Calculated properties

Na2Sb2STe2Se (P1, triclinic); GGA-PBEsol (remark: without LO-TO splitting); maximum zone-center phonon frequency (no LO-TO splitting) 302 1/cm
W2GaP (P4mm); PET-OMAD-S (machine-learned potential) (remark: without LO-TO splitting); maximum zone-center phonon frequency (no LO-TO splitting) 282 1/cm
MgSbO2F (P2_1/m, monoclinic), under uniaxial strain of -2% in the [001] direction; rVV10 (remark: without LO-TO splitting); maximum zone-center phonon frequency (no LO-TO splitting) 644 1/cm
MgYIr2Ga2 (P-3m1, trigonal); PET-OMat-S (machine-learned potential) (remark: without LO-TO splitting); maximum zone-center phonon frequency (no LO-TO splitting) 273 1/cm
YNi2GeAs (I4mm, tetragonal), at the lattice parameters of YNi2GeP; PET-OMat-S (machine-learned potential) (remark: without LO-TO splitting); maximum zone-center phonon frequency (no LO-TO splitting) 286 1/cm
InGaSeTe (P3m1, trigonal); DFT-LDA (remark: without LO-TO splitting); maximum zone-center phonon frequency (no LO-TO splitting) 260 1/cm
TiNbZn2 (P4/mmm, tetragonal), under uniaxial strain of +2% in the [100] direction; GGA-PBEsol (remark: without LO-TO splitting); maximum zone-center phonon frequency (no LO-TO splitting) 292 1/cm
RhRu (Pm-3m, cubic), at the lattice parameters of RhAl; GGA-PBEsol (remark: without LO-TO splitting); maximum zone-center phonon frequency (no LO-TO splitting) 204 1/cm
delafossite CuAlO2 (R-3m, rhombohedral), under uniaxial strain of +0.8% in the [11-20] direction; GGA-PBEsol (remark: without LO-TO splitting); maximum zone-center phonon frequency (no LO-TO splitting) 751 1/cm; vs measured: unstrained CuAlO2 (delafossite, R-3m): highest zone-centre phonon = 767 cm⁻¹ (powder, Raman spectroscopy)
perovskite MgGeO3 (Pnma, orthorhombic); rigid-ion Morse (force field) (remark: without LO-TO splitting); maximum zone-center phonon frequency (no LO-TO splitting) 914 1/cm; vs measured: MgGeO3 (R-3): highest zone-centre phonon = 719 cm⁻¹ (powder, 293 K, Raman spectroscopy)
NbIr2 (I4/mmm, tetragonal); MACE-MPA-0 (machine-learned potential) (remark: without LO-TO splitting); maximum zone-center phonon frequency (no LO-TO splitting) 147 1/cm
Mg3ZnTe4 (P-43m, cubic); BLYP (remark: without LO-TO splitting); maximum zone-center phonon frequency (no LO-TO splitting) 256 1/cm